Formula & Space group & Method & Result & experiment \\
\hline
FeIr$_{4}$Al$_{3}$ & P4/mmm, no. 123 & r²SCAN & largest atomic moment 3.40 μB; magnetisation 0.47 T; size of the spin polarisation at Fermi level 32 %; lead of parallel spins over the best other order 20 meV per magnetic atom & - \\
Zn2VO(PO4)2 & I4cm & r²SCAN+U & largest atomic moment 0.72 μB; magnetisation 0.00 T; lead of parallel spins over the best other order -1 meV per magnetic atom & ordered moment 0.66 μB (for V, 1.5 K, neutron powder diffraction) \\